First-principles data

We ran r2SCAN+SOC on MgLi2SnSe4 [I-4] and found that its computed Eg^dir is 2.200 eV. In experiments on MgLi2SnSe4 (orthorhombic diamond-like, Pmn21), the band gap is 2.62 eV (powder, 300 K, UV-vis-NIR diffuse reflectance).
When the Co-Ru-Ni compound CoRuNi₁₆ [C2/m, no. 12] is calculated with DFT-HSE06, the computed energy band gap is 0.00 eV.
We ran vdW-DF3-opt1 on the Ta-V-Ir compound Ta₃VIr₂ [Fmm2, no. 42] (lattice parameters set to Ta₃VCo₂ values) and found that its mean density of states in a window of roughly ±0.2 eV centred on EF is 0.729 states/eV per atom.
We ran SevenNet-0 (machine-learned potential) on hafnium niobium tungsten nitride (Hf₂Nb₃WN₆) [Amm2, no. 38] and found that its min. optical phonon freq. at Γ (imag. as negative) is 19.83 cm^-1.
When Al5 As2 N3 [C2, no. 5] is calculated with DFT-HSE06, the computed energy band gap is 1.71 eV.
We ran BLYP on Br1 Cl5 Cs2 Mn1 [I4mm, no. 107] (↑↑↓ spin order) and found that its computed energy band gap is 1.04 eV.
When Cd2Hg2S3Se [Pm] is calculated with PET-MAD-S 1.6 (machine-learned potential), the bulk modulus B0 is 54 GPa.
When the Na-Hg-Ca-Bi compound Na₂Hg₂CaBi₂ [R3̄m, no. 166] is calculated with SCAN+rVV10, the V/N is 28.8 Å³ per atom.